Formula	Space group	System	Method	Remark	Result	experimental value
wurtzite AlN	-	(0001) plane strained biaxially by +2%	DFT (LDA)	-	harmonic mean of the directional hole effective masses 0.653 m0	-
Ag2AuIn	No. 123	-	DFT-PBEsol	without LO-TO splitting	highest phonon wavenumber at q = 0 (without LO–TO splitting) 154 cm^-1	-
B2 LuAu	Pm-3m	+1.5% biaxial strain in the (001) plane	DFT (r2SCAN)	without LO-TO splitting	highest phonon wavenumber at q = 0 (without LO–TO splitting) 84 cm^-1	-
CdIn2S4	Fd-3m	-	DFT (LDA)	-	electron effective mass 0.10 m0	electron mass 0.18 m_e
Al2GaN3	No. 156	-	DFT (r2SCAN)	-	average volume per atom 10.7 Å³ per atom	-
Be	P63/mmc	at 6 GPa	r²SCAN+D4	-	N(E) within ~0.2 eV of E_F 0.054 states/eV per atom	-
FIK2	No. 123	-	DFT-PBEsol	-	average volume per atom 34.5 Å³ per atom	-
AsLi3	No. 194	+2% [0001] uniaxial strain	PBEsol+D3(BJ)	-	average volume per atom 14.9 Å³ per atom	unstrained AsLi3 (P63/mmc): volume 16.27 Å³/atom (diffraction)